DFT results

ZrGeSi (F222), on the lattice of TiGeSi
functional: r²SCAN+rVV10
electronic DOS in a window of about ±0.2 eV centered on the Fermi energy: 0.278 states/eV per atom

CsCl-type LaHg (Pm-3m)
functional: GGA-PBEsol
lattice parameter along the a axis: 3.842 Å
mass per unit volume: 9.941 g/cm³
⟨dNN⟩: 3.327 Å
experiment: a = 3.845 Å (CsCl type, 298 K)

alpha-quartz SiO2 (P3221), +2% biaxial strain in the (0001) plane, other dimensions held
functional: GGA-PBE
⟨dNN⟩: 1.626 Å
smallest first-neighbour distance of silicon: 1.626 Å
longest Si–neighbour distance in the first coordination sphere: 1.628 Å

W2Mo2Se7Te (P3m1)
functional: PBE+D3(BJ)
formation energy per atom: -0.55 eV atom⁻¹

eta-AuSn4 (Ccce), +1% biaxial strain in the (001) plane
functional: GGA-PBEsol
atomic volume: 25.0 Å3/atom
experiment: unstrained AuSn4 (Aea2): volume = 24.84 Å³/atom (diffraction)

Mo3Fe3AlGe (Pm), +1.6% biaxial strain in the (010) plane
functional: GGA-PBEsol
total magnetic moment per atom: 0.79 Bohr magnetons per atom

Ba2TiSnO6 (P4mm), -1.5% uniaxial strain along [110]
functional: GGA-PBEsol
lattice parameter along the a axis: 5.686 Å
c: 4.156 Å
mass per unit volume: 6.641 g/cm³
⟨dNN⟩: 2.129 Å
smallest first-neighbour distance of oxygen: 1.818 Å
longest O–neighbour distance in the first coordination sphere: 2.085 Å

Li6PAs (P-6m2), +4.5% biaxial strain in the (10-10) plane
functional: GGA-PBEsol
hole conductivity effective mass (directional harmonic mean): 0.435 m0

MoZr2Se6 (C2/m)
functional: rev-vdW-DF2
remark: not the ground state
total magnetic moment per atom: 0.12 Bohr magnetons per atom

InGa3Al2N6 (Cm), -3% biaxial strain in the (001) plane
functional: LDA
remark: doubtful
hole conductivity effective mass (directional harmonic mean): 0.653 m0

AgBiTa2O7 (P4/mmm)
functional: HSE06@PBE
calculated band-gap energy: 3.02 eV

Cd2SSe, freestanding sheet
functional: LDA
electron affinity: 4.81 eV